{"formula": "Rh2Ni3 intermetallic", "sg": "Immm", "case": "-0.5% biaxial strain in the (100) plane", "xc": "HSE06 hybrid DFT", "density of states within about 0.2 eV of the Fermi energy [states/eV per atom]": 0.351, "spin polarisation of the electronic states near the Fermi level [%]": -37.44, "largest local magnetic moment (spin contribution) [μ_B]": 1.162, "ΔE vs. the undeformed cell [meV per atom]": -14.47, "average of the two in-plane principal stresses (tension taken as positive) [GPa]": -0.021}
{"formula": "Cd9Li", "sg": "P4/mmm", "xc": "MACE-MPA-0 (machine-learned potential)", "atomic volume [Å³ per atom]": 21.7}
{"formula": "Y4PbGe7", "sg": "Cm", "xc": "r2SCAN meta-GGA", "maximum phonon frequency at Γ (simulation cell) [cm^-1]": 232.0, "YGe2–YPb2 mixing energy (Cmcm endmembers as reference) [meV per atom]": 73.57}
{"formula": "WRh", "sg": "Pmma", "case": "+1.2% biaxial strain in the (010) plane", "xc": "PET-OMat-S (machine-learned potential)", "min. optical phonon freq. at Γ (imag. as negative) [cm^-1]": 89.03}
{"formula": "ZnAl2GeN4", "sg": "Pm", "xc": "DFT (PBEsol)", "static dielectric constant κ": 9.8}
{"formula": "zirconium niobium carbide (ZrNbC)", "sg": "P-62m", "xc": "DFT (PBEsol)", "E_form [eV/atom]": -0.15}
{"formula": "Ta2Mo2S7Se", "sg": "P3m1", "xc": "rVV10", "remark": "without LO-TO splitting", "highest optical phonon frequency at Γ [cm^-1]": 425}
{"formula": "B19 NbPt", "xc": "r2SCAN meta-GGA", "E_form [eV/atom]": -0.70}
{"formula": "CdSn3TeSSe2", "sg": "Amm2", "case": "on the lattice of CdZn3TeSSe2", "xc": "r2SCAN meta-GGA", "mean nearest-neighbour distance [Å]": 2.589, "mean distance between the tin site and the 4 closest atoms [Å]": 2.677}
{"formula": "Al3B2P3As2", "sg": "R3m", "case": "+1.5% biaxial strain in the (0001) plane, other dimensions held", "xc": "DFT (PBEsol)", "ΔE vs. the undeformed cell [meV per atom]": 5.228, "average of the two in-plane principal stresses (tension taken as positive) [GPa]": 3.071}
{"formula": "strontium calcium ruthenium nitride (Sr3CaRuN4)", "sg": "P1", "xc": "DFT (PBEsol)", "density of states within about 0.4 eV of the Fermi energy [states/eV per atom]": 0.460, "maximum phonon frequency at Γ (simulation cell) [cm^-1]": 677.2}
{"formula": "copper silver vanadium telluride (Cu2AgVTe4)", "sg": "P-42m", "xc": "DFT-LDA", "E_form [eV/atom]": -0.18}
{"formula": "Mg2PbSiAs4", "sg": "I-4", "xc": "r2SCAN meta-GGA", "hole conductivity effective mass (directional harmonic mean) [mₑ]": 0.216}
{"formula": "SrSnO3", "sg": "R-3", "xc": "DFT (PBEsol)", "E_form [eV/atom]": -2.31}
{"formula": "Ru2CoAl3 intermetallic", "sg": "P4/mmm", "xc": "MS0", "atomic volume [Å³ per atom]": 12.6}
{"formula": "W3MoSe8", "sg": "P-6m2", "xc": "r2SCAN+rVV10", "calculated VBM–CBM gap [eV]": 1.04}
{"formula": "Nb2C (diniobium carbide)", "sg": "P-3m1", "case": "+2.4% biaxial strain in the (10-10) plane", "xc": "HISS", "min. optical phonon freq. at Γ (imag. as negative) [cm^-1]": 149.0}
{"formula": "Sn2TeMoS8", "sg": "P3m1", "xc": "r2SCAN+rVV10", "min. optical phonon freq. at Γ (imag. as negative) [cm^-1]": -82.54}
{"formula": "Ta3In", "sg": "P4/mmm", "case": "+2.4% uniaxial strain along [001]", "xc": "HSE12s", "density of states within about 0.2 eV of the Fermi energy [states/eV per atom]": 0.423, "average Fermi velocity [10⁵ m/s]": 4.808}
{"formula": "AlB2N3", "sg": "Imm2", "xc": "r2SCAN meta-GGA", "d_max from B to its first coordination shell [Å]": 1.639}
{"formula": "barium platinum hydride (Ba2PtH4)", "sg": "I4/mmm", "xc": "r2SCAN meta-GGA", "mass density [g/cm^3]": 6.438, "mean nearest-neighbour distance [Å]": 2.201, "cell parameter a [Å]": 4.099, "unit cell dimension c [Å]": 14.55, "mean distance between the barium site and the 8 closest atoms [Å]": 2.765}
{"formula": "AgCuZnGeTe4", "sg": "I-4", "case": "+1.5% biaxial strain in the (001) plane", "xc": "r2SCAN meta-GGA", "cell parameter a [Å]": 6.222, "unit cell dimension c [Å]": 12.06, "mass density [g/cm^3]": 5.833, "mean nearest-neighbour distance [Å]": 2.614, "distance from tellurium to the closest atom in its first coordination shell [Å]": 2.559, "d_max from Te to its first coordination shell [Å]": 2.752}
{"formula": "BeCdSeTe", "sg": "Pmm2", "case": "+1.5% biaxial strain in the (100) plane", "xc": "HSE06 hybrid DFT", "atomic volume [Å³ per atom]": 25.8}
{"formula": "Ag3Cu2 intermetallic", "sg": "Fmmm", "xc": "r2SCAN meta-GGA", "cell parameter a [Å]": 4.010, "b lattice parameter [Å]": 4.016, "unit cell dimension c [Å]": 18.59, "mass density [g/cm^3]": 9.996, "mean nearest-neighbour distance [Å]": 2.632, "average bond length from Ag to its 12 closest atoms [Å]": 2.846}
{"formula": "Te4Sb3AsI4", "sg": "Cm", "xc": "rVV10", "calculated VBM–CBM gap [eV]": 0.78}
{"formula": "GeC (germanium carbide)", "sg": "P-6m2", "xc": "PBEsol+D3(BJ)", "density of states within about 0.2 eV of the Fermi energy [states/eV per atom]": 0.373, "average Fermi velocity [10⁵ m/s]": 9.969, "E − E(R3m) [meV per atom]": 1088}
{"formula": "HfTiB4", "sg": "P6/mmm", "xc": "r2SCAN meta-GGA", "E_form [eV/atom]": -1.08}
{"formula": "LaTaO4 (lanthanum tantalate)", "sg": "I41/a", "xc": "r2SCAN+D3(BJ)-ATM", "atomic volume [Å³ per atom]": 14.0, "measured": "LaTaO4 (Cmc21): volume 13.61 Å³/atom (diffraction)"}
{"formula": "La2Rh2Ag intermetallic", "sg": "P2/m", "case": "+2.4% biaxial strain in the (001) plane", "xc": "DFT (PBEsol)", "remark": "doubtful: it relaxed to a cell whose proportions differ from the given one's by over 8%; without LO-TO splitting", "highest optical phonon frequency at Γ [cm^-1]": 174}
{"formula": "Ga2AlN2P", "sg": "Cm", "xc": "r2SCAN meta-GGA", "calculated VBM–CBM gap [eV]": 0.69}
{"formula": "HfAl5 intermetallic", "sg": "Cmmm", "case": "-1% uniaxial strain along [001]", "xc": "r2SCAN meta-GGA", "density of states within about 0.2 eV of the Fermi energy [states/eV per atom]": 0.508, "ΔE vs. the undeformed cell [meV per atom]": 0.346, "σ (uniaxial, tension positive) [GPa]": -1.025}
{"formula": "lanthanum silver silicide (LaAgSi)", "sg": "I41md", "case": "on the lattice of LaZnSi", "xc": "TASK", "density of states within about 0.2 eV of the Fermi energy [states/eV per atom]": 0.503}